DFT results

Y2TeSe (P4mm), neutral Se-on-Te antisite, 32-atom cell, from the pure elements / r2SCAN / defect formation energy: -1.00 eV
cubic Ta3Sn (Pm-3n) / MS-PBEl / density of states within about 0.4 eV of the Fermi level: 0.972 states/eV per atom
tetragonal Au2Ag2SnBi (I4mm), neutral gold antisite on the bismuth site (AuBi), simulation box of 30 atoms / HSE06 / density of states within about 0.4 eV of the Fermi level: 0.306 states/eV per atom
Ni3Cu (Imm2) / PBEsol / density of states within about 0.4 eV of the Fermi level: 1.398 states/eV per atom / spin polarisation near the Fermi level: -52.78 % / largest spin moment on one atom: 0.531 μB
BaO3 (Aea2) / LDA / hole mass (harmonic mean over directions): 2.091 m_e
orthorhombic La2OSe2 (Cmc21), (100) facet, thickness t = 8.3 Å / LDA / calculated band gap: 1.76 eV
tetragonal Pb6CdTe7 (I4/mmm), neutral vacancy on the lead sublattice (VPb) (site 3 of 3), simulation box of 28 atoms / DD-PBE0 (remark: doubtful) / calculated widest gap near the Fermi level: 0.603 eV / net spin moment of the cell: 0.251 μB / largest spin moment on one atom: 0.096 μB
PuOBr (P4/nmm), (100) surface, 8.1 Å film / PBEsol+U / ionization energy: 5.04 eV
beta-mercury tetraborate, silicon dopant on a boron site (SiB) (site 2 of 2), sublattice concentration 1/16 / r2SCAN+SOC / calculated widest gap near the Fermi level: 4.003 eV / calculated gap between filled and empty levels: 0.000 eV
cubic HfPdAgAl (F-43m), (110) facet, thickness t = 13.6 Å / PBEsol / density of states within about 0.2 eV of the Fermi level: 0.574 states/eV per atom
MgPt3 (Pm-3m) / LDA (remark: doubtful: it includes the strain energy of another functional's geometry) / energy of formation: -0.57 eV/atom; vs measured: formation enthalpy -178 kJ/mol, or -0.4612 eV/atom (powder, 298 K, solution calorimetry in tin)
Sr3Ag2Ga7 (C2/m), neutral Ag-on-Ga antisite (site 1 of 3), 36-atom cell / r2SCAN / mean outward shift of the defect site's first shell of neighbours: -0.024 Å / largest shift of a host atom: 0.058 Å